DFT results

PET-OMAD-S (machine-learned potential) gives Zr₂Zn₂GaSn (P6̄m2, No. 187) a mean atomic volume of 17.9 Å³/atom.
PET-OMat-S+D3(BJ) (machine-learned potential) gives rutile SnO2 (P42/mnm) (-3% biaxial strain in the (110) plane) a mean atomic volume of 11.8 Å³/atom. As measured, unstrained SnO2 (P42/mnm) has a volume of 11.92 Å³/atom (diffraction).
PET-OMat-S (machine-learned potential) predicts that Y₂HfGa₅ (I4mm, No. 107) has a mean atomic volume of 20.1 Å³/atom.
r2SCAN predicts that CaFeOS (P21) (+2.4% biaxial strain in the (100) plane) has a mean atomic volume of 18.0 Å³/atom. In the lab, unstrained CaFeOS (P63mc) shows a volume of 17.29 Å³/atom (293 K, diffraction).
PET-OMAD-S (machine-learned potential) predicts that CuNb₂S₅O (P1, No. 1) (+4.5% uniaxial strain along [010]) has a mean atomic volume of 20.7 Å³/atom.
r2SCAN gives Hf3W3Ge2Si (P-62m) a mean atomic volume of 16.8 Å³/atom.
PET-OMAD-S+D3(BJ) (machine-learned potential) gives Cu2ZrSe3 (C2/m) a mean atomic volume of 19.1 Å³/atom.
optB88-vdW predicts that Y₂MgAl (P4/mmm, No. 123) has a mean atomic volume of 25.2 Å³/atom.
HSE06 gives LaIrGeN (P4/nmm, No. 129) a mean atomic volume of 17.3 Å³/atom.
LDA predicts that LiCO₃ (R3̄c, No. 167) has a mean atomic volume of 8.9 Å³/atom.
PET-OMat-S+D3(BJ) (machine-learned potential) predicts that InGaB₂N₄ (Amm2, No. 38) (+2.4% uniaxial strain along [010]) has a mean atomic volume of 9.4 Å³/atom.
r2SCAN predicts that AlGaCO (Pmm2, No. 25) has a mean atomic volume of 11.6 Å³/atom.
LDA gives PtNi3Ge2 (P4mm) a mean atomic volume of 12.6 Å³/atom.
PET-OMAD-S (machine-learned potential) gives RuGa₂ (Fddd, No. 70) (+2% biaxial strain in the (100) plane) a mean atomic volume of 14.2 Å³/atom.
rVV10 predicts that Ti₂TaNi (P4/mmm, No. 123) has a mean atomic volume of 15.9 Å³/atom.
HSE06 gives Lu₃Sc₃TaO₁₂ (R3, No. 146) a mean atomic volume of 12.1 Å³/atom.